Nb5Pt3 (Cmmm) | BEEF-vdW | mean density of states in a window of roughly ±0.2 eV centred on E_F 0.796 states/eV per atom
Li2BaO2 (P-3m1) | DFT (LDA) | hole effective mass (harmonic mean over directions) 1.659 mₑ
Co2HfSi2 (I4/mmm) | DFT-r2SCAN | bulk resistivity at room temperature 12.3 μΩ·cm
ordered TlSi0.25Ge0.75P (Cm) | PET-MAD-S 1.6 (machine-learned potential) | volume 25.8 Å³/atom
CaZn2In (P4/mmm), on the lattice of CaAu2In | AM05 | mean density of states in a window of roughly ±0.2 eV centred on E_F 0.524 states/eV per atom | avg. Fermi velocity v_F 7.764 10⁵ m/s
NbRh2Zn (P4/mmm) | RPA@r2SCAN | enthalpy of formation -0.49 eV per atom
K2SiF2Cl4 (C2/m) | DFT-PBEsol | highest zone-center phonon frequency of the computed cell 811.3 cm⁻¹
In3Ga4P6As (R3m), -1.5% biaxial strain in the (0001) plane | DFT-HSE06 | lowest zone-center optical phonon frequency (negative if imaginary) 36.14 cm⁻¹
ordered InAl0.5Ga0.5NSb (Pm) | DFT (LDA) | volume 21.2 Å³/atom
Mn2AuGe (P4/mmm) | DFT-HSE06 | lowest zone-center optical phonon frequency (negative if imaginary) 55.69 cm⁻¹
NiPtF6 (R-3) | r2SCANh | volume 11.9 Å³/atom [expt.: volume 12.00 Å³/atom (diffraction)]
3R-WSe2, +1% biaxial strain in the (0001) plane, other dimensions held | DFT (LDA) | strain energy 2.888 meV atom⁻¹ | average of the two in-plane principal stresses (tension taken as positive) 2.434 GPa
MgCdZnO3 (P3m1) | MACE-MPA-0 (machine-learned potential) (remark: without LO-TO splitting) | highest Γ-point phonon frequency 563 cm⁻¹
GaBP2 (P-4m2), -0.5% uniaxial strain along [001] | MN12-SX | calculated smallest direct gap 1.459 eV
Ru2CoCu (R-3m) | DFT-HSE06 (remark: doubtful) | enthalpy of formation 0.17 eV per atom
ordered In0.2Ga0.4Al0.4Sb (Imm2) | DFT-r2SCAN (remark: without LO-TO splitting) | highest Γ-point phonon frequency 314 cm⁻¹